Calculated properties

Calculations on delafossite PtCoO<sub>2</sub> (-1.5% (10-10) biaxial strain) with DFT (r2SCAN) yield a lattice strain Δd/d<sub>0</sub> of the (10-10) planes of 1.203 %.
Calculations on ZrGe (space group Fm-3m) with PET-OMAD-S (machine-learned potential) (remark: without LO-TO splitting) yield a highest phonon wavenumber at q = 0 (without LO–TO splitting) of 249 cm⁻¹.
Calculations on Na<sub>2</sub>Sb<sub>2</sub>STe<sub>2</sub>Se (space group P1) with PET-OMAD-S (machine-learned potential) yield a volume of 29 Å3/atom.
Calculations on Mo<sub>4</sub>SiGe (space group I422) with PET-MAD-S 1.6 (machine-learned potential) yield a highest zone-center phonon frequency of the computed cell of 417.8 cm⁻¹ and a ΔH<sub>mix</sub> relative to Mo<sub>2</sub>Si (I4/mcm) and Mo<sub>2</sub>Ge (I4/mcm) of 5.913 meV atom⁻¹.
Calculations on TiSnPtS<sub>6</sub> (space group R3) (under 2 GPa) with r²SCAN+D3(BJ) yield a volume of 20 Å3/atom.
Calculations on CsRb<sub>2</sub>BiF<sub>6</sub> (space group R3) with HSEsol yield a volume of 23 Å3/atom.
With DFT (r2SCAN), we obtain for InGa3As4 (space group P3m1) a min. optical phonon freq. at Γ (imag. as negative) of 42.01 cm⁻¹, an average lattice thermal conductivity at 300 K of 19.84 W/m-K, a κ<sub>ph</sub>(300 K) perpendicular to the c axis of 22.08 W/m-K, a c-axis lattice thermal conductivity at 300 K of 15.38 W/m-K and an average κ<sub>L</sub> at 300 K (isotopically pure) of 20.11 W/m-K.
With WC, we obtain for Mg2In3AlO8 (space group R-3m) (on the lattice of Cd2In3AlO8) a theoretical energy gap of 1.7 eV.
Calculations on In2Ga3SbAs4 (space group R3m) with DFT (LDA) yield a volume of 26 Å3/atom.
Calculations on fergusonite LaNbO4 (space group C2/c) with DFT (PBEsol) (remark: without LO-TO splitting) yield a highest phonon wavenumber at q = 0 (without LO–TO splitting) of 783 cm⁻¹. In the lab, LaNbO4 (C2/c) shows a highest zone-centre phonon of 803.4 cm⁻¹ (monoclinic fergusonite, powder, 300 K, Raman spectroscopy).
Calculations on Sr<sub>2</sub>TlTaO<sub>6</sub> (space group Fm-3m) with DFT (PBEsol) yield a compression modulus of 148 GPa.
Calculations on SrZn<sub>5</sub> (space group P6/mmm) with r²SCAN+rVV10+SOC yield a volume of 18 Å3/atom. Measurements on SrZn5 (Pnma) find a volume of 19.59 Å³/atom (diffraction).
Calculations on Ti<sub>4</sub>CdC<sub>2</sub>P (space group P-6m2) with r²SCAN+SOC yield a mean density of states in a window of roughly ±0.2 eV centred on E<sub>F</sub> of 0.560 states/eV per atom.
Calculations on CaAg2Se2 (space group P-3m1) with vdW-DF-C09 yield an electron band mass of 0.10 m_e.
With r²SCANh, we obtain for Rb<sub>2</sub>CdO<sub>2</sub> (space group Ibam) (same cell size and shape as Rb<sub>2</sub>ZnO<sub>2</sub>) a theoretical E<sub>g</sub>^dir of 3.125 eV.
Calculations on TlLiCd<sub>3</sub>O<sub>4</sub> (space group Cm) with MACE-MPA-0 (machine-learned potential) (remark: without LO-TO splitting) yield a highest phonon wavenumber at q = 0 (without LO–TO splitting) of 472 cm⁻¹.
With DFT (r2SCAN), we obtain for As3GaN4 (space group P3m1) a volume of 14 Å3/atom.
Calculations on YRe2Ga2C (space group P4/mmm) with hybrid DFT (HSE06) yield a min. optical phonon freq. at Γ (imag. as negative) of 87.74 cm⁻¹.
With MACE-MPA-0 (machine-learned potential), we obtain for Al<sub>4</sub>NP<sub>2</sub>Sb (space group P-4m2) (-0.8% (110) biaxial strain) a volume of 19 Å3/atom.
Calculations on MgZrIn<sub>6</sub> (space group P4/mmm) with PET-MAD-S 1.6 (machine-learned potential) yield an elastic constant C<sub>44</sub> of 19.79 GPa, a Poisson's ratio ν<sub>H</sub> in the Hill approximation of 0.337, a longitudinal wave speed c<sub>L</sub> in a polycrystal of 3.333 km/s, a speed of sound (shear waves, polycrystal) of 1.651 km/s and a Debye temperature Θ<sub>D</sub> from the average sound velocity of 194.3 K.
With DFT (PBEsol), we obtain for TiAgCu (space group I4mm) an elastic constant C<sub>33</sub> of 214.6 GPa, an elastic constant C<sub>44</sub> of 75.96 GPa, a highest spin magnetic moment among all atomic sites of 0.269 μ_B, a Drude plasma energy ħω_p averaged over directions of 2.655 eV, an intraband plasma energy for polarisation parallel to the basal plane of 2.871 eV and a c-axis unscreened plasma energy of 2.159 eV.
With DFT (PBEsol), we obtain for CaZn<sub>4</sub>Se<sub>4</sub>Te (space group Imm2) a min. optical phonon freq. at Γ (imag. as negative) of 23.32 cm⁻¹.
With DFT (r2SCAN), we obtain for Na<sub>4</sub>KH<sub>5</sub> (space group R-3m) an enthalpy of formation of -0.3 eV atom⁻¹.
Calculations on Ti<sub>3</sub>NbC<sub>2</sub> (space group R-3m) with DFT (PBEsol) yield a theoretical energy gap of 0.0 eV.
Calculations on Y<sub>2</sub>ZnIn (space group Amm2) with DFT (PBEsol) (remark: without LO-TO splitting) yield a highest phonon wavenumber at q = 0 (without LO–TO splitting) of 184 cm⁻¹.
Calculations on Cd<sub>2</sub>MnS<sub>3</sub> (space group P6<sub>3</sub>mc) with DFT (PBEsol) (remark: not the ground state) yield a volume of 23 Å3/atom.
Calculations on hexagonal Li3P (space group P63/mmc) (at 3 GPa) with WC yield a theoretical E<sub>g</sub>^dir of 2.030 eV.
Calculations on CoPt3 (space group R-3m) with DFT (PBEsol) (remark: without LO-TO splitting) yield a highest phonon wavenumber at q = 0 (without LO–TO splitting) of 265 cm⁻¹.
Calculations on Sr<sub>2</sub>NBr (space group R3m) with DFT (PBEsol) yield a long-wavelength index of refraction (isotropic average) of 2.275.
With AM05, we obtain for Mg3BeP2O (space group P4/mmm) a theoretical energy gap of 0.0 eV.
With rev-vdW-DF2, we obtain for r-BN (space group R3m) a volume of 9 Å3/atom. When BN (F-43m) is measured, the volume is 5.91 Å³/atom (diffraction).
With DFT (r2SCAN), we obtain for BaCN<sub>2</sub> (space group R-3m) (-1% (0001) biaxial strain) an energy difference ΔE with respect to the unstrained lattice of 1.125 meV atom⁻¹ and an average of the two in-plane principal stresses (tension taken as positive) of -0.719 GPa.